With DFT (r2SCAN), we obtain for CdK$_2$P$_2$O$_7$ (C2) a ΔE$_f$ of -2.30 eV atom⁻¹.

Calculations on alpha-GaLiO$_2$ with hybrid DFT (HSE06) yield a computed minimum vertical gap between the valence and conduction bands of 6.12 eV. In the lab, GaLiO2 (Pna21) shows a band gap of 5.6 eV (powder, optical band gap).

Calculations on TlBiW2O8 (C2/c) with DFT (r2SCAN) yield a ΔE$_f$ of -2.01 eV atom⁻¹.

With DFT (PBE), we obtain for VPS (Immm) a magnetic moment per atom of 0.19 μ_B/atom.